AlGaTe3 (space group Cc), +2% biaxial strain in the (100) plane
functional: HSE06
V/N: 33.6 A^3/atom

ordered Cd₀.₅Zn₀.₅In₂O₄ (space group R3m, no. 160), ε_biax = -0.8% in the (0001) plane
functional: HSE06
remark: without LO-TO splitting
ω_max(Γ): 652 cm⁻¹

Cd2HgSSe2 (space group P3m1)
functional: PBEsol
min. optical phonon freq. at Γ (imag. as negative): 24.41 cm⁻¹

Ag2B2TeS2Se (space group C2), +1.2% biaxial strain in the (001) plane
functional: r2SCAN
min. optical phonon freq. at Γ (imag. as negative): 38.93 cm⁻¹
average ε∞: 8.446
n∞ (orientational average): 2.906

AlSiCN (space group P3m1)
functional: HSE06
enthalpy of formation: -0.90 eV per atom

SrZrBi₂O₈ (space group C2/m, no. 12)
functional: r2SCAN
enthalpy of formation: -1.94 eV per atom

MnHgCl₂ (space group C2/m, no. 12), ε_biax = +1.6% in the (010) plane
functional: SOGGA11-X
calculated band-gap energy: 3.56 eV

TiPtAu2 (space group P4/mmm)
functional: LAK
remark: doubtful: it relaxed to a cell whose proportions differ from the given one's by over 8%
enthalpy of formation: -0.26 eV per atom

SiO2 (space group C2221)
functional: DD-r²SCANH
calculated smallest direct gap: 10.40 eV
experiment: SiO2 (P42/mnm): optical gap 8.75 eV (single crystal, 290 K, optical absorption threshold)

Pt₅Pd (space group Cmmm, no. 65), +1.5% shear, axes [001] and [100]
functional: r2SCAN
min. optical phonon freq. at Γ (imag. as negative): 100.3 cm⁻¹

rhodium trifluoride (RhF₃) (space group R-3c, no. 167)
functional: r2SCAN
V/N: 11.7 A^3/atom
experiment: volume 11.64 Å³/atom (diffraction)

RbCsAg₃AuP₂ (space group Cm, no. 8)
functional: TM
hole effective mass mh* harmonically averaged over directions: 0.290 m_0
RbCsAu₄P₂–RbCsAg₄P₂ mixing energy (I-4m2 endmembers as reference): -3.489 meV/atom

Hf₂Mn₃Ga (space group R-3m, no. 166), ε_biax = +0.5% in the (0001) plane
functional: r2SCAN
density of states within about 0.2 eV of the Fermi energy: 0.796 states/eV per atom
E_strained − E_unstrained: 0.846 meV/atom
direction-averaged in-plane stress σip (positive for tension): 1.905 GPa

Sc3CoAl3Sn2 (space group P-62m), on the lattice of Sc3CoAl3Ge2
functional: HSE06
density of states within about 0.2 eV of the Fermi energy: 0.206 states/eV per atom

ZnBr2 (space group P-3m1)
functional: LDA (VWN)
calculated smallest direct gap: 3.029 eV

Ba₂SrAu₃O₆ (space group C2/m, no. 12)
functional: r2SCAN
enthalpy of formation: -1.49 eV per atom

WMo₂Se₂Te₄ (space group P3m1, no. 156), ε_biax = +2% in the (0001) plane
functional: r²SCAN+rVV10
remark: without LO-TO splitting
ω_max(Γ): 294 cm⁻¹

ordered Hf₀.₅Zr₀.₅PtSe₂Te₂ (space group Cm, no. 8)
functional: vdW-DF2
V/N: 30.1 A^3/atom

Zr2CN (space group Pnnm)
functional: r²SCAN+SOC
density of states within about 0.2 eV of the Fermi energy: 0.314 states/eV per atom

Mg2NiCu3 (space group R-3m)
functional: HSE06
enthalpy of formation: -0.13 eV per atom

ordered In₀.₂₅Al₀.₇₅P (space group Pmm2, no. 25)
functional: PBEsol
low-frequency dielectric constant: 11.3

Cu₄Ni₂Sn₃Sb₃ (space group R32, no. 155), ε_biax = +2% in the (11-20) plane
functional: r2SCAN
density of states within about 0.4 eV of the Fermi energy: 0.395 states/eV per atom
direction-averaged in-plane stress σip (positive for tension): 2.687 GPa

Zr2RuSi2 (space group Immm), -0.5% uniaxial strain along [001]
functional: PBEsol
remark: without LO-TO splitting
ω_max(Γ): 444 cm⁻¹

Hf₂SnS₂Se₄ (space group P3m1, no. 156), +2% [11-20] uniaxial strain, lateral dimensions fixed
functional: HSE06+D3(BJ)
min. optical phonon freq. at Γ (imag. as negative): 21.42 cm⁻¹

RbAg₂F₃ (space group Immm, no. 71)
functional: PET-MAD-S 1.6 (machine-learned potential)
enthalpy of formation: -1.73 eV per atom

ordered FrTlI₁.₅Br₀.₅ (space group Pm, no. 6)
functional: r2SCAN
min. optical phonon freq. at Γ (imag. as negative): 12.19 cm⁻¹

BaSrBi₂O₂Se₃ (space group Cm, no. 8)
functional: r2SCAN
remark: doubtful
electron band mass: 0.35 m_0

Zn3SSeTe (space group Imm2)
functional: PBEsol
maximum zone-centre phonon frequency ω_max of the modelled cell: 282.7 cm⁻¹

Cd₆ZnS₇ (space group R3m, no. 160)
functional: r²SCAN+rVV10
enthalpy of formation: -0.85 eV per atom

Sn5Ge2Si3 (space group R3m)
functional: r2SCAN
bulk elastic modulus: 55 GPa

TaIrRhAl (space group I-4m2, no. 119)
functional: PET-OMAD-S (machine-learned potential)
V/N: 14.7 A^3/atom

Ta₃Mg (space group P4/mmm, no. 123), in the Ta₃In lattice
functional: HISS
calculated band-gap energy: 0.00 eV